DFT results

DFT (LDA) predicts that cubic barium titanate in Pm-3m has an average electron effective mass of 0.55 m_0. Experimentally, BaTiO3 (P4mm) has an electron mass of 6.5 m_e (n-type). RPBE gives monoclinic lithium zirconate in C2/c an average electron effective mass of 0.77 m_0. DFT-PBE predicts that InAlO3 in P63/mmc (+2% biaxial strain in the (10-10) plane) has an average electron effective mass of 0.25 m_0. DFT-PBEsol predicts that ordered AlAs$_{0.75}$Sb$_{0.25}$ in Cm (+1% biaxial strain in the (010) plane) has an average electron effective mass of 0.10 m_0. PBE+D3 predicts that GeIn$_{2}$O$_{7}$Si in Cm (-1% biaxial strain in the (001) plane) has an average electron effective mass of 0.30 m_0. AM05 gives cesium lead iodide (CsPbI$_{3}$) in I4/mcm (+1.2% uniaxial strain along [100]) an average electron effective mass of 0.18 m_0. DFT-PBE gives GaIn$_{2}$P$_{3}$ in Imm2 (+1.6% uniaxial strain along [010], other dimensions held) an average electron effective mass of 0.07 m_0. GLLB-SC predicts that BiLiO$_{6}$Ti$_{2}$ in R3 (+3% biaxial strain in the (0001) plane) has an average electron effective mass of 0.97 m_0. PBE+D3 predicts that S$_{3}$SnZn in P3m1 (started as P3m1) (remark: doubtful: the gap is so narrow that the bands may be inverted) has an average electron effective mass of 0.38 m_0. DFT-PBEsol predicts that zinc telluride (ZnTe) in P6$_{3}$mc has an average electron effective mass of 0.09 m_0. In experiments on ZnTe (F-43m), the electron mass is 0.13 m_e. DFT-r2SCAN gives AlIn2GaO6 in R3 an average electron effective mass of 0.25 m_0. DFT-r2SCAN gives BrClCsISn in P4/mmm (-2.4% uniaxial strain along [100]) (remark: doubtful: the gap is so narrow that the bands may be inverted) an average electron effective mass of 0.07 m_0. DFT (LDA) gives CrOCl in P2/c (remark: doubtful) an average electron effective mass of 2.41 m_0. DFT-PBE gives ordered Ga$_{0.5}$Al$_{0.5}$N in Cm an average electron effective mass of 0.23 m_0. revPBE predicts that ordered Hf$_{0.25}$Zr$_{0.75}$S$_{2}$ in I-42m (at 1 GPa) has an average electron effective mass of 0.26 m_0. DFT (LDA) gives B$_{2}$O$_{6}$ScY in R-3 (+1% biaxial strain in the (0001) plane) an average electron effective mass of 1.39 m_0.